First-principles data

Cu2 Fe1 Se4 Ti1 in I-42m; AM05; average DOS within approximately ±0.4 eV of the Fermi level: 0.604 states/eV per atom; largest atomic spin magnetic moment: 3.144 μ_B
Ge$_2$Ga$_2$O$_5$ in P$\bar{3}$m1; rev-vdW-DF2; computed direct gap E$_g$,dir: 0.970 eV
ScAu$_2$ in I4/mmm; PW91; average DOS within approximately ±0.2 eV of the Fermi level: 0.359 states/eV per atom; average Fermi velocity: 5.753 10⁵ m/s
BN in Fmm2, +2% uniaxial strain along [010]; TASK; computed direct gap E$_g$,dir: 6.107 eV; vs observed: BN (hexagonal (h-BN), P63/mmc): smallest direct gap 6.4 eV (film, 300 K, photocurrent spectroscopy)